DFT (LDA) predicts that Nb4TaC3N2 [Amm2] (remark: doubtful: it includes the strain energy of another functional's geometry) has an energy of mixing from Nb4TaN5 and Nb4TaC5 in the Amm2 structure of -28.43 meV/atom. SevenNet-0 (machine-learned potential) gives ordered Zr0.5Hf0.5Ge0.5Si0.5O4 [#47] a bulk modulus of 214 GPa. rev-vdW-DF2 gives CoC2N2S2 [C2/m] a lattice constant a of 10.21 Å, a lattice constant b of 3.567 Å, a lattice constant c of 5.925 Å, a density of 2.818 g/cm³, a mean distance to the nearest neighbour of 1.406 Å and a β of the conventional cell of 107.1 °. Experimentally, CoC2N2S2 (C2/m) has a = 10.612, b = 3.709, c = 6.14 Å (1.5 K, neutron powder diffraction, on the paper's own axes) and a density of 1.955 g/cm³. MACE-MPA-0 (machine-learned potential) gives ordered SrHf0.5Zr0.5O3 [#12] a volume of 14 Å³/atom. DFT (PBEsol) gives Pb replacing In in AlInCdO4 [#160] (+1.5% biaxial strain in the (0001) plane (indexed on the ordered cell), 1 in 4) a lattice constant a of 3.370 Å, a lattice constant c of 26.95 Å, a mean distance from the doped site to its 6 nearest neighbours of 2.296 Å and a change in volume per atom of 1.169 %. DFT (PBE) gives a (110)-oriented Mo2W2Ta surface [#139] (6.8 Å thick film) a surface energy of 3.1 J/m2. DFT (PBE) predicts that a (0001)-oriented AuMg3 surface [#165] (4.3 Å thick film) has a surface energy of 0.8 J/m2. DFT (PBEsol) predicts that a (001)-oriented InSc2N3 surface [#71] (14.4 Å thick film) has an ionization energy of 3.7 eV. DFT (LDA) predicts that a sheet of GaTaTe4 [P2/m] (1 layer) (remark: doubtful: it includes the strain energy of another functional's geometry) has an energy of formation of -0.1 eV/atom. MACE-MPA-0 (machine-learned potential) predicts that ordered AlSb0.25As0.75 [#215] has a volume of 25 Å³/atom. DFT (LDA) predicts that a neutral Hf vacancy in HfSnO4 [#65] (supercell of 24 atoms) (remark: doubtful: the moment doesn't fit the electron count, so bands are partly filled on this k-mesh) has a net spin moment of the cell of 3.759 μB and a largest spin moment on one atom of 0.681 μB. WC gives a neutral Si vacancy (site 8 of 8) in Si2GeN4 [#1] (supercell of 28 atoms) a net spin moment of the cell of 4 μB and a largest spin moment on one atom of 0.812 μB. DFT (PBE) predicts that a slab cut parallel to the (100) plane of iridium oxide (film thickness ~9 Å) has a calculated band gap of 0.0 eV. DFT (r2SCAN) gives BiYSbO4Br [#139] a mean electron mass of 0.26 m_e. DFT (PBEsol) gives a (110)-oriented Sn3Cd2O8 surface [#12] (10.9 Å thick film) an electron affinity of 5.7 eV. PBE+D3(BJ) gives a neutral Mo vacancy in WMoSe4 [P-6m2] (under -1.2% of biaxial strain in the (0001) plane, 24-atom cell) a mean outward shift of the defect site's first shell of neighbours of -0.080 Å and a largest shift of a host atom of 0.081 Å. PBE+D3(BJ) gives Bi replacing Se in 1T-hafnium diselenide (on 1 of 18 sublattice sites) a substitution energy of 2.7 eV. PBE0@PBE gives the (111) surface of vacancy-ordered double perovskite Cs2PbCl6 [Fm-3m] (12.5 Å film) a calculated band gap of 3.4 eV. DFT (PBEsol) predicts that neutral H in an interstitial position in niobium dioxide [#88] (supercell of 24 atoms) has a largest shift of a host atom of 0.360 Å. DFT (LDA) predicts that NiAs [Cmc21] (remark: doubtful: it includes the strain energy of another functional's geometry) has an energy of formation of -0.3 eV/atom. Measurements on NiAs (hexagonal, P63/mmc) find a formation enthalpy of -72 kJ/mol (298 K). GFN1-xTB (tight binding) gives PbGeSi4N8 [#6] a shear modulus (Hill average) of 63.37 GPa, a Young's modulus (Hill average) of 166.2 GPa and a highest zone-centre vibration of the computed cell of 874.2 cm⁻¹. r2SCAN+rVV10 gives a sheet of InGa5Te6 [Cm] (1 layer) (remark: doubtful: it includes the strain energy of another functional's geometry) an energy of formation of -0.4 eV/atom. PET-OMat-S (machine-learned potential) gives MgZn3Cd6In6 [P1] an elastic Debye temperature of 126.4 K. SevenNet-l3i5 (machine-learned potential) predicts that a (010)-oriented TaHfSi surface [#46] (6.3 Å thick film) has a surface energy of 2.4 J/m2. WC predicts that GaIn5As6 [#6] (remark: doubtful: it includes the strain energy of another functional's geometry) has an energy of formation of -0.2 eV/atom. DFT (PBEsol) gives ScLiS2 [#187] a volume of 20 Å³/atom. PBE+D3(BJ) gives ordered ZnSi0.5Ge0.5N2 [#7] a volume of 11 Å³/atom. r2SCAN+rVV10 predicts that a neutral O vacancy (site 1 of 3) in CrO3 [Ama2] (32-atom cell) has a mean outward shift of the defect site's first shell of neighbours of 1.241 Å and a largest shift of a host atom of 1.264 Å. optB88-vdW gives a neutral Te vacancy (next to 3 Bi) in a sheet of GeBiSbTe4 (supercell of 28 atoms) (remark: doubtful) an electron affinity of 4.5 eV. HSE06+D3(BJ) predicts that a (010)-oriented H-lanthanum borate surface [#11] (5.1 Å thick film) has an ionization energy of 7.6 eV. PET-OMat-S (machine-learned potential) predicts that a (0001)-oriented SnMn3 surface [#194] (4.3 Å thick film) has a surface energy of 1.2 J/m2. DFT (PBEsol) gives InScAl2O6 [Cm] (remark: doubtful: it relaxed to a cell whose proportions differ from the given one's by over 8%) a volume of 11 Å³/atom.